Calculated properties

formula & symmetry & method & remark & result & lab value \\
\hline
tetragonal Tl2AlSe2Br & I-4m2 & G0W0 from r2SCAN & - & calculated Eg (G0W0) 2.30 eV & - \\
monoclinic LuCCl & C2/m & r2SCAN+rVV10 & - & heat of formation -1.48 eV per atom & - \\
cubic Ti-Nb-Re compound TiNbRe2 & Fm-3m & r2SCAN & - & heat of formation -0.44 eV per atom & - \\
rhombohedral strontium cerium nitride SrCeN2 & R-3m & HSE06 & - & heat of formation -1.15 eV per atom & - \\
H in W with 100 ppm of Hf impurities at 315 °C & - & VASP (PBEsol) & - & E_bind (trap) 0.212 eV; decimal logarithm of the apparent diffusion coefficient in square metres per second -8.341; log10 of the apparent solubility (Sieverts' constant) in mol/m³/Pa^0.5 -7.42; log10 permeability (mol/m/s/Pa^0.5) -15.76 & - \\
wurtzite BeSe & P63mc & r2SCAN & - & bulk modulus 79 GPa & BeSe (zinc blende (B3), F-43m): bulk modulus = 92.2 GPa (powder, 300 K) \\
Cl–Si–CH2–Si–H dimers at −1% strain & - & VASP (PBE, half hole) & - & Si 2p core-level shift of the left atom 1.24 eV; Si 2p core-level shift of the right atom 0.26 eV & - \\
trigonal Ti3As4Se2S4(0001) slab & P-3m1 & r2SCAN & - & work function 5.60 eV & - \\
10-µm-thick zinc-blende BN drift layer with a doping concentration of 8×10¹⁵ cm⁻³ & - & VASP (PBE) & - & BV 3130 V; drift velocity of electrons at the breakdown electric field 1.58 10⁷ cm/s; hole ionization threshold 6.45 eV & - \\
monoclinic CuInP2S6 & Cc & LDA & - & crystallographic density Dx 3.71 g/cm³ & - \\
LiCaH3 & R-3c & r2SCAN & - & crystallographic density Dx 1.71 g/cm³; cohesive energy (E_coh) 2.70 eV per atom & - \\
tetragonal Mg-In compound MgIn(101) slab & P4/mmm & RPBE & relaxed again to a volume 8% larger than its try's & RPBE adsorption energy of Cl -1.47 eV & - \\
TlPbI3 & Cmcm & r2SCAN+rVV10 & - & crystallographic density Dx 6.48 g/cm³; decomposition energy (negative if stable) -1 meV atom⁻¹; cohesive energy (E_coh) 2.70 eV per atom & density = 6.44 g/cm³ (X-ray density from unit cell) \\
orthorhombic IrGeAs(110) slab & Pmn21 & RPBE & - & RPBE adsorption energy of H -0.47 eV & - \\
CaThGe3 & Immm & PBEsol & - & heat of formation -0.68 eV per atom & - \\
triclinic indium tin fluoride InSnF3 & P-1 & optB86b-vdW & - & heat of formation -2.10 eV per atom & - \\